First-principles data

r2SCAN+rVV10, averaged at 300 K gives Mg11CdZn12O24 (P-3m1, #164) a ⟨mh*⟩ of 3.10 m_0.

r2SCAN+rVV10 gives Cs4PtSn9 (I4mm, #107) a volume of 43.4 A^3/atom.

r2SCAN+rVV10 gives AsTe3 (P-1, #2) a B0 of 19 GPa.

HSE06 hybrid DFT gives BiCu7Sc6O14 (R-3, #148) a theoretical electronic band gap of 3.64 eV.

r2SCAN+rVV10 predicts that Zn2SbN3 (zinc antimony nitride) (C2/m, #12) has a B0 of 183 GPa.

band alignment in G0W0 (on r2SCAN's bands) gives a (001)-oriented V2Mo2O11 surface (C2, #5) an E_vac − E_CBM (G0W0, most stable face) of 6.33 eV.

r2SCAN+rVV10 predicts that Ti3S4 (P-3m1, #164) has a density of 3.80 g/cm^3, an energy above the lowest-energy combination of other phases of 90 meV/atom, a cohesive energy Ec of 5.45 eV per atom and a DOS at the Fermi level of 0.28 per eV per atom. Measurements on Ti3S4 (phase not stated) find a density of 3.75 g/cm³.

r2SCAN meta-GGA gives HfTaO3N (P21, #4) a density of 10.46 g/cm^3, an energy above the lowest-energy combination of other phases of 52 meV/atom and a cohesive energy Ec of 7.54 eV per atom.

r2SCAN meta-GGA gives Na2GaAlO4 (I-4, #82) a volume of 12.5 A^3/atom.

HSE06 hybrid DFT gives In2S3 (R-3c) a theoretical Eg (direct) of 1.72 eV. In the lab, In2S3 (β, tetragonal, spinel type, I41/amd) shows a smallest direct gap of 2.03 eV.

r2SCAN meta-GGA predicts that LuScAs2 (I41/amd) has a B0 of 88 GPa.

vdW-DF-cx predicts that ZnHPTeO6 (P21, #4) has a volume of 11.7 A^3/atom.

r2SCAN meta-GGA predicts that Cr2Zr2TiO12 (P-1, #2) has a density of 3.92 g/cm^3, an energy above the lowest-energy combination of other phases of 67 meV/atom and a cohesive energy Ec of 6.01 eV per atom.

HSE06 hybrid DFT predicts that delafossite copper(I) gallium oxide (R-3m, #166) has a theoretical Eg (direct) of 3.82 eV. In experiments on CuGaO2 (Pna21), the band gap is 1.47 eV (powder, diffuse reflectance absorption edge).

HSE06 with spin-orbit coupling where it matters, over all directions predicts that ZnGa4SnSi3O15 (P21/m, #11) (carriers: electrons) has an electron effective mass m* of 0.46 m_0.

a hydrogen-like model (on r2SCAN+rVV10's band mass) predicts that a La dopant on a Mg site in Mg4N2S (R-3m, #166) (remark: a hydrogen-like estimate) has a HSE06 depth of the defect's deepest level from the nearer band edge of 0.02 eV and an ionisation energy of the La donor (E_CBM − ED) from HSE06 of 0.02 eV.

r2SCAN meta-GGA predicts that Sc2Fe3Si5 (P4/mnc, #128) has a formation energy of -0.55 eV per atom.

HSE06 hybrid DFT predicts that K12BaY13SbS25 (P1, #1) has a theoretical electronic band gap of 1.98 eV.

G0W0 from r2SCAN (with r2SCAN's spin-orbit coupling added) gives Y3O3(OH)Se (R-3m, #166) a smallest direct bandgap in single-shot GW (G₀W₀) with spin–orbit effects of 3.85 eV and a theoretical minimum direct gap minus fundamental gap from G0W0 with spin-orbit coupling of 0.00 eV.

r2SCAN meta-GGA predicts that Na2Hf5Sn2B8 (P-3m1) has a formation energy of -0.79 eV per atom.

HSE06+D3 predicts that N2O3 (nitrogen sesquioxide) (P212121, #19) has a theoretical electronic band gap of 2.88 eV.

HSE06 hybrid DFT predicts that chalcopyrite magnesium silicon arsenide has a theoretical Eg (direct) of 1.80 eV. In the lab, it shows an optical gap of 1.83 eV (at an unstated temperature).

r2SCAN+rVV10 gives Tl3MgCdTa3O14 (R-3m, #166) a volume of 12.7 A^3/atom.

r2SCAN+rVV10 gives CrVSbO8 (C2221, #20) a density of 3.35 g/cm^3, an energy above the lowest-energy combination of other phases of 85 meV/atom and a cohesive energy Ec of 4.94 eV per atom.